First-principles data

Experiment gives F6K2Ti (P-3m1) a = 5.71, c = 4.65 Å (trigonal). At the GGA-PBEsol level, trigonal F$_{6}$K$_{2}$Ti (P$\bar{3}$m1) shows an a of 5.710 angstrom and a c lattice constant of 4.641 angstrom. At the GGA-PBEsol level, trigonal ordered Ga$_{0.5}$Al$_{0.5}$P (P3m1) shows an a of 3.846 angstrom and a c lattice constant of 6.333 angstrom. According to GGA-PBEsol, hexagonal N$_{3}$NbTa$_{2}$ (P$\bar{6}$) has an a of 5.184 angstrom and a c lattice constant of 2.895 angstrom. At the GGA-PBEsol level, monoclinic ordered Sn$_{0.2}$Ge$_{0.8}$ (Cm) shows an a of 7.179 angstrom, a b of 4.147 angstrom and a c lattice constant of 17.10 angstrom. At the GGA-PBEsol level, orthorhombic PtReS$_{2}$Te$_{2}$ (Imm2) shows an a of 6.901 angstrom, a b of 7.596 angstrom, a c lattice constant of 10.57 angstrom, a mass per unit volume of 8.400 g/cm³, an avg. NN distance r$_{NN}$ of 2.457 angstrom and a shortest interatomic distance d$_{min}$ of 2.321 angstrom. According to GGA-PBE, $\mathrm{Pb_{Sc}}$ in rhombohedral O$_{3}$Sc$_{2}$ (R$\bar{3}$c) (25% Pb doping) has an a of 5.527 angstrom, a c lattice constant of 14.64 angstrom, a mean dopant-site bond length (CN = 6) of 2.429 angstrom and a ΔV$_{atom}$/V$_{atom}$ of 8.605 %. At the GGA-PBE level, $\mathrm{W_{Mn}}$ (site 1 of 3) in monoclinic Mn$_{5}$O$_{8}$ (C2/m) (1/10 substitution) shows an a of 9.888 angstrom, a b of 5.747 angstrom, a c lattice constant of 5.348 angstrom, a mean dopant-site bond length (CN = 5) of 1.896 angstrom and a ΔV$_{atom}$/V$_{atom}$ of 11.40 %. According to GGA-PBE, a (100) film of AgCuAl (about 8 Å thick) has an a of 3.156 angstrom, a b of 8.908 angstrom, an avg. NN distance r$_{NN}$ of 2.582 angstrom and a vertical height h between the lowest and highest atoms of 6.422 angstrom. According to PBE+D3(BJ), $\mathrm{Cl_{S}}$ (site 4 of 4) in hexagonal Mo$_{3}$S$_{8}$Ta (P$\bar{6}$m2) (1/24 substitution) has an a of 3.191 angstrom, a c lattice constant of 24.00 angstrom, a mean dopant-site bond length (CN = 3) of 2.503 angstrom and a ΔV$_{atom}$/V$_{atom}$ of 0.067 %. At the GGA-PBEsol level, $\mathrm{O_{F}}$ (4-fold site) in orthorhombic ordered Mg$_{0.5}$Cd$_{0.5}$F$_{2}$ (Cmmm) (biaxial ε$_{∥}$ = +1.5% on (010) ≡ {110}_tet, 25% O) shows an a of 6.963 angstrom, a b of 7.060 angstrom, a c lattice constant of 3.290 angstrom, a mean dopant-site bond length (CN = 4) of 2.241 angstrom and a ΔV$_{atom}$/V$_{atom}$ of 0.379 %. In experiments on Ge (Fd-3m), a = 5.65 Å (experimental reference value) and the density is 5.35 g/cm³ (diamond cubic, given as specific gravity). At the GGA-PBE level, diamond-cubic Ge shows an a of 5.762 angstrom, a mass per unit volume of 5.045 g/cm³, an avg. NN distance r$_{NN}$ of 2.495 angstrom and a mean separation ⟨d⟩ between germanium and its 4 closest neighbors of 2.495 angstrom. At the r²SCAN+D3(BJ) level, monoclinic PtS$_{2}$Se$_{2}$Zr (Pm) shows an a of 5.869 angstrom, a b of 3.678 angstrom, a c lattice constant of 6.066 angstrom, a mass per unit volume of 6.452 g/cm³, an avg. NN distance r$_{NN}$ of 2.476 angstrom and a conventional-cell β of 92.07 °. At the rVV10 level, MoSeTe (P-6m2) shows an a of 3.474 angstrom and a c lattice constant of 13.68 angstrom. At the GGA-PBEsol level, trigonal In2GaAlSb4 (P3m1, No. 156) shows an a of 4.464 angstrom, a c lattice constant of 14.70 angstrom, a mass per unit volume of 5.325 g/cm³, an avg. NN distance r$_{NN}$ of 2.715 angstrom and a shortest interatomic distance d$_{min}$ of 2.657 angstrom. According to r²SCAN, Au substituting for Cu in AgCuSn (I4/mmm) (25% Au) has an a of 4.231 angstrom, a c lattice constant of 12.80 angstrom, a mean dopant-site bond length (CN = 12) of 2.876 angstrom and a ΔV$_{atom}$/V$_{atom}$ of 3.700 %. At the PBE+D3(BJ) level, P substituting for Se (next to 3 Mo) in TaMoS2Se2 (P3m1) (1 in 8) shows an a of 3.292 angstrom, a c lattice constant of 12.17 angstrom, a mean dopant-site bond length (CN = 3) of 2.425 angstrom and a ΔV$_{atom}$/V$_{atom}$ of -1.336 %. At the GGA-PBE level, Ti substituting for Nb in KNbH3 (R-3m) (under -1% of biaxial strain in the (111) plane (on the ordered crystal's own axes), 1 in 7) shows an a of 5.578 angstrom, a c lattice constant of 6.927 angstrom, a mean dopant-site bond length (CN = 6) of 1.978 angstrom and a ΔV$_{atom}$/V$_{atom}$ of -0.099 %. At the rev-vdW-DF2 level, $\mathrm{As_{S}}$ in orthorhombic ordered GeS$_{0.5}$Se$_{0.5}$ (Pmn2$_{1}$) (25% As doping) shows an a of 3.741 angstrom, a b of 10.58 angstrom, a c lattice constant of 4.499 angstrom, a mean dopant-site bond length (CN = 3) of 2.568 angstrom and a ΔV$_{atom}$/V$_{atom}$ of -0.101 %. At the GGA-PBEsol level, cubic PdRu$_{3}$ (Pm$\bar{3}$m) shows an a of 3.788 angstrom, a mass per unit volume of 12.51 g/cm³, an avg. NN distance r$_{NN}$ of 2.679 angstrom and a shortest interatomic distance d$_{min}$ of 2.679 angstrom. At the GGA-PBEsol level, tetragonal ordered Ge$_{0.75}$Sn$_{0.25}$ (P$\bar{4}$m2) shows an a of 4.168 angstrom and a c lattice constant of 5.919 angstrom. At the GGA-PBEsol level, rhombohedral As$_{3}$BiMg$_{6}$ (R$\bar{3}$m) shows an a of 9.154 angstrom, a c lattice constant of 10.28 angstrom, a mass per unit volume of 3.872 g/cm³, an avg. NN distance r$_{NN}$ of 2.678 angstrom and a mean separation ⟨d⟩ between bismuth and its 6 closest neighbors of 2.919 angstrom. At the GGA-PBEsol level, $\mathrm{Pb_{Al}}$ (site 2 of 5) in monoclinic Al$_{7}$Cu (P2/m) (1/28 substitution) shows an a of 4.907 angstrom, a b of 2.874 angstrom, a c lattice constant of 9.213 angstrom, a mean dopant-site bond length (CN = 12) of 2.973 angstrom and a ΔV$_{atom}$/V$_{atom}$ of 3.113 %. According to r²SCAN, monoclinic AgAl$_{3}$Cu$_{2}$ (P2/m) has an a of 4.492 angstrom, a b of 2.820 angstrom, a c lattice constant of 6.753 angstrom, a mass per unit volume of 6.131 g/cm³, an avg. NN distance r$_{NN}$ of 2.609 angstrom and a conventional-cell β of 90.16 °. According to GGA-PBEsol, $\mathrm{Ag_{Pb}}$ in rhombohedral PbSn (R$\bar{3}$m) (1/16 substitution) has an a of 3.400 angstrom, a c lattice constant of 16.62 angstrom, a mean dopant-site bond length (CN = 12) of 3.271 angstrom and a ΔV$_{atom}$/V$_{atom}$ of -1.196 %. According to GGA-PBEsol, trigonal AsGa$_{2}$N (P3m1) has an a of 3.586 angstrom, a c lattice constant of 11.90 angstrom, a mass per unit volume of 5.720 g/cm³, an avg. NN distance r$_{NN}$ of 2.114 angstrom and a shortest interatomic distance d$_{min}$ of 1.947 angstrom. According to GGA-PBEsol, monoclinic ordered Ga$_{0.5}$Al$_{0.5}$As (Cm) has an a of 26.36 angstrom, a b of 4.027 angstrom and a c lattice constant of 6.959 angstrom. At the GGA-PBE level, orthorhombic Co$_{6}$MoTa (Amm2) shows an a of 4.117 angstrom, a b of 5.133 angstrom, a c lattice constant of 8.890 angstrom, a mass per unit volume of 11.15 g/cm³, an avg. NN distance r$_{NN}$ of 2.489 angstrom and a mean separation ⟨d⟩ between molybdenum and its 12 closest neighbors of 2.564 angstrom. At the r²SCAN level, $\mathrm{Sn_{Sb}}$ (site 1 of 2) in a sheet of GeSb$_{2}$Te$_{4}$ (1/8 substitution) shows an a of 4.235 angstrom, a vertical height h between the lowest and highest atoms of 11.15 angstrom, a mean dopant-site bond length (CN = 6) of 3.104 angstrom and a per-atom area change ΔA/A$_{0}$ of -0.413 %. In the lab, AgHgAsS3 (Cc) shows a = 6.643, c = 7.732 Å (X-ray diffraction, on the paper's own axes) and a density of 6.15 g/cm³ (laffittite, calculated from lattice parameters, X-ray). According to r²SCAN, AgHgAsS3 (Cc) has an a of 6.698 angstrom, a b of 11.34 angstrom, a c lattice constant of 7.845 angstrom, a mass per unit volume of 5.849 g/cm³, an avg. NN distance r$_{NN}$ of 2.343 angstrom and a conventional-cell β of 114.0 °. At the LDA level, InAlPAs (R3m) shows an a of 4.052 angstrom and a c lattice constant of 19.77 angstrom. According to GGA-PBE, $\mathrm{Cd_{Al}}$ in trigonal ordered Sc$_{0.5}$Al$_{0.5}$N (P3m1) (16.7% Cd doping) has an a of 3.419 angstrom, a c lattice constant of 5.124 angstrom, a mean dopant-site bond length (CN = 4) of 2.297 angstrom and a ΔV$_{atom}$/V$_{atom}$ of 3.042 %. At the GGA-PBE level, $\mathrm{Zr_{Ta}}$ in monoclinic LaO$_{4}$Ta (1/4 substitution) shows an a of 7.771 angstrom, a b of 5.589 angstrom, a c lattice constant of 7.898 angstrom, a mean dopant-site bond length (CN = 6) of 2.106 angstrom and a ΔV$_{atom}$/V$_{atom}$ of 1.189 %.